Computed values

Compound & Space group & Case & Functional & Remark & Result & measured \\
\hline
ordered Sn$_{0.25}$Si$_{0.25}$Ge$_{0.5}$ & P3m1, #156 & P3m1-ordered, unlike-pair fraction 17% & DFT (PBE) & - & enthalpy of formation 0.1 eV/atom & - \\
Ge$_{2}$ZrTiO$_{6}$ & I4mm, #107 & - & DFT (PBE) & doubtful: it relaxed to a cell whose proportions differ from the given one's by over 8% & atomic volume 14 Å3/atom & - \\
C14 TiZn$_{2}$ & P6$_{3}$/mmc, #194 & - & DFT (PBE) & - & magnetization M 0.4 Bohr magnetons per atom & - \\
Ga$_{2}$InP$_{2}$As & Imm2, #44 & -2.4% uniaxial strain parallel to [100] & GFN1-xTB (tight binding) & - & energy relative to the unstrained structure 4.035 meV per atom; applied uniaxial stress (σ > 0 for tension) -2.307 GPa & - \\
Cd5Zn3S4Se4 & Cm & - & DFT (r2SCAN) & - & conduction-band effective mass 0.13 m₀ & - \\
H2NiO2 & P-3m1 & at 0.5 GPa & rev-vdW-DF2 & - & lowest optical-branch frequency at the BZ center (negative for an imaginary mode) 317.2 1/cm & - \\
Pb$_{2}$TiSnO$_{6}$ & Amm2, #38 & - & DFT (PBEsol) & doubtful & hole conductivity effective mass (directional harmonic mean) 0.616 m₀ & - \\
SiGe7 & Pmm2 & - & DFT (PBE) & - & a-axis lattice constant 4.053 Å; length of lattice vector b 8.104 Å; c-axis length 5.720 Å; mass per unit volume 4.742 g/cc; mean nearest-neighbour distance 2.465 Å; min. Si–1NN distance 2.439 Å & - \\
HfZrSnS$_{6}$ & - & two-dimensional (2D) nanosheet, under an in-plane biaxial strain of +1.2% & DFT (PBEsol) & - & IP 6.7 eV & - \\
Ta$_{3}$Nb$_{4}$Ru$_{7}$ & P4mm, #99 & ε$_{biax}$ = +2.25% in the (001) plane & PET-OMat-S (machine-learned potential) & - & energy relative to the unstrained structure 12.36 meV per atom; average in-plane stress (σ$_{xx}$ + σ$_{yy}$)/2 (tensile > 0) 5.366 GPa & - \\
AgFeS$_{2}$O$_{8}$ & C2/m, #12 & - & DFT (PBEsol) & - & maximum atom-resolved spin moment 3.994 μ_B & - \\
ordered Mg$_{0.4}$Zn$_{0.6}$O & R$\bar{3}$m, #166 & - & DFT (PBE) & - & conduction-band effective mass 0.25 m₀ & - \\
ThSbTe & P4/nmm & - & DFT (PBEsol) & - & DOS within ~0.2 eV of E$_{F}$ 0.491 states/eV per atom; Voigt–Reuss–Hill shear modulus 34.78 GPa; Young's modulus (Voigt–Reuss–Hill average) 90.89 GPa; c$_{11}$ 112.4 GPa; c$_{12}$ 75.55 GPa; c$_{13}$ 51.22 GPa & - \\
LiBiHf$_{2}$O$_{6}$ & C2/m, #12 & ε$_{biax}$ = -1.6% in the (001) plane & DFT (PBE) & - & atomic volume 15 Å3/atom & - \\
AgCuBr$_{2}$ & R$\bar{3}$m, #166 & cell parameters taken from AgCuCl$_{2}$ & HSE06+D3(BJ) & - & calculated E$_{g}$ 2.0 eV & - \\
InB$_{7}$N$_{8}$ & Cmm2, #35 & at 2 GPa & rev-vdW-DF2 & - & a-axis lattice constant 5.326 Å; length of lattice vector b 12.30 Å; c-axis length 4.580 Å; mass per unit volume 3.350 g/cc; mean nearest-neighbour distance 1.494 Å; min. B–1NN distance 1.371 Å & - \\
cuprite (Cu$_{2}$O) & - & - & DFT (LDA) & - & Poisson's ratio from the Hill-averaged bulk and shear moduli 0.485; longitudinal acoustic velocity (polycrystalline average) 4.845 km s⁻¹; S-wave velocity of the polycrystalline material 0.838 km s⁻¹; Θ$_{D}$ (elastic) 124.0 K & Poisson's ratio = 0.454 (single crystal, ultrasonic), longitudinal speed of sound = 4.5 km/s (single crystal), Debye temperature = 188 K (cuprite, 298 K) \\
ZrSi3O8 & P-4m2 & - & DFT (r2SCAN) & - & atomic volume 20 Å3/atom & - \\
Ti & Fm-3m & - & DFT (PBEsol) & - & atomic volume 17 Å3/atom & Ti (P63/mmc): volume = 17.66 Å³/atom (diffraction) \\
Hf2Nb2TiC5 & I4mm & at 6 GPa & DFT (PBEsol) & - & atomic volume 11 Å3/atom & - \\
HfNbCN & P4/mmm, #123 & - & MACE-MPA-0 (machine-learned potential) & - & enthalpy of formation -1.2 eV/atom & - \\
SrMg2P2 & P-3m1 & on the lattice of SrMg2As2 & DFT (PBE) & - & mean nearest-neighbour distance 2.794 Å; average distance from the P site to its 4 nearest neighbors 2.681 Å & - \\
SiGe & Amm2 & +2.4% biaxial strain in the (100) plane, other dimensions held & PBE0 & - & calculated E$_{g}$ 1.3 eV & Si0.5Ge0.5 (alloy, amorphous): optical gap = 1.45 eV (film, hydrogenated a-Si,Ge:H, about 50 at.% Ge, glow discharge, Tauc plot) \\
PtSi$_{4}$ & P4/nbm, #125 & -4.5% [100] uniaxial strain, lateral dimensions fixed & MACE-MPA-0 (machine-learned potential) & - & energy relative to the unstrained structure 24.77 meV per atom; applied uniaxial stress (σ > 0 for tension) -11.87 GPa & - \\